First-principles data

- Y2Rh4Al3Ga [Amm2]: DFT (PBEsol) average DOS within approximately ±0.4 eV of the Fermi level 0.483 states/eV per atom, Hill-averaged shear modulus GH 45.10 GPa, Hill Young's modulus EH 121.0 GPa, highest Γ-point phonon frequency of the simulation cell 382.7 1/cm, mixing energy relative to YRh2Ga2 and YRh2Al2 in the I4/mmm structure -5.312 meV atom⁻¹, VRH Poisson's ratio 0.341
- RuPd5 [P-62m], +1.5% uniaxial strain along [11-20]: DFT (PBEsol) average volume per atom 14.4 Å³/atom
- CaLaCuGa [F-43m]: PET-OMat-S (machine-learned potential) incompressibility 48 GPa
- Mg2Hg2Se3Te [R3m]: N12-SX calculated Eg (direct) 0.826 eV
- In2PBi [R3m]: DFT (PBEsol) average volume per atom 31.2 Å³/atom
- ilmenite-type CaPbO3 [R-3]: r2SCAN+rVV10 E_form -2.02 eV atom⁻¹
- RhB [P-6m2]: hybrid DFT (HSE06) calculated band gap 0.00 eV
- Mg2Cu3As [R-3m]: hybrid DFT (HSE06) E_form -0.18 eV atom⁻¹
- K2PF5 [I4mm]: SevenNet-l3i5 (machine-learned potential) E_form -2.58 eV atom⁻¹
- MgZn5S2Se4 [Cm]: DFT (r2SCAN) average volume per atom 22.2 Å³/atom
- LaAgCdP2 [P3m1]: PET-OMat-S (machine-learned potential) C44 24.94 GPa, VRH Poisson's ratio 0.290, isotropic aggregate VP 4.369 km/s, shear sound speed (polycrystalline) 2.375 km/s, Debye temperature ΘD from the average sound velocity 278.6 K
- HfMoSe3Te [P3m1], on the lattice of TiMoSe3Te: DFT-LDA calculated band gap 0.00 eV
- CdSnO3 [P2_1/m]: MACE-MPA-0 (machine-learned potential) average volume per atom 15.6 Å³/atom
- Ta2Nb2C3 [R3m]: DFT (r2SCAN) average DOS within approximately ±0.2 eV of the Fermi level 0.272 states/eV per atom
- Bi2SnTe [I-42d]: DFT (r2SCAN) (remark: doubtful: two programs disagree under PBEsol) lattice constant a 6.555 Å
- B19 TiAu [Pmma], under biaxial strain of -2% in the (100) plane: EAM (force field) average volume per atom 17.5 Å³/atom [experiment: unstrained TiAu (Pm-3m): volume 17.23 Å³/atom (diffraction)]
- VGe [P2_13], using the TaGe cell parameters: DFT (r2SCAN) electron-phonon coupling strength λ 0.563, electron mean free path (EMFP) at 300 K 2.573 nm
- ZrSnS2Te2 [P3m1], ε_[11-20] = -0.75%, uniaxial: rVV10 average DOS within approximately ±0.2 eV of the Fermi level 0.283 states/eV per atom, energy relative to the unstrained structure 0.355 meV atom⁻¹, σ_uniaxial (tensile > 0) -0.475 GPa
- CsInCl3 [R-3]: DFT (PBEsol) average volume per atom 32.2 Å³/atom
- BeAg2PbS4 [I-4]: DFT (PBEsol) (remark: without LO-TO splitting) ω_max(Γ) 521 1/cm
- ordered Ba0.25Ca0.75O [P4/mmm]: DFT (r2SCAN) (remark: doubtful) average electron effective mass 0.55 m_0
- Ti2IrNi3 [R-3m]: rSCAN average DOS within approximately ±0.2 eV of the Fermi level 1.120 states/eV per atom
- TaAgAl [I4mm]: PET-OMat-S (machine-learned potential) lowest optical phonon frequency at Γ (imaginary shown as negative) 91.77 1/cm
- Rb2MgSiO4 [I-42m]: DD-RSH-CAM calculated band gap 7.81 eV
- VSb2 [I4/mcm], under biaxial strain of -1% in the (110) plane: PBEsol+DMFT largest screened d-shell local moment in the paramagnetic phase 0.445 μ_B, maximum equal-time d-shell moment 1.928 μ_B, m*/m_band 1.368
- antifluorite Na2Se [Fm-3m]: GW (G0W0 from LDA) calculated band gap 3.36 eV
- inverse Heusler Ti2CoGa: DFT (PBEsol) (remark: without LO-TO splitting) ω_max(Γ) 280 1/cm
- LaRuCoAs2 [I-4m2]: DFT (PBEsol) average volume per atom 17.8 Å³/atom
- SiC [Imm2], pressurized to 15 GPa: DFT (r2SCAN) lowest optical phonon frequency at Γ (imaginary shown as negative) 252.0 1/cm, mean phonon thermal conductivity κph at a temperature of 300 K 300.6 W m-1 K-1, orientation-averaged phonon thermal conductivity at 300 K for isotopically pure material 332.3 W m-1 K-1 [experiment: SiC (hexagonal (4H/6H)) at ambient pressure: thermal conductivity 500 W/(m K)]
- Cd2MgS2Te [P3m1]: PBEsol+D3 Hill-averaged shear modulus GH 13.66 GPa, Hill Young's modulus EH 37.79 GPa, C11 79.33 GPa, C12 43.94 GPa, C13 39.08 GPa
- Cu2InAlS4 [I-42m], -1.5% uniaxial strain along [001]: PET-OMAD-S (machine-learned potential) lowest optical phonon frequency at Γ (imaginary shown as negative) 69.06 1/cm
- ZrMoRu [I4mm]: HSE12s calculated band gap 0.00 eV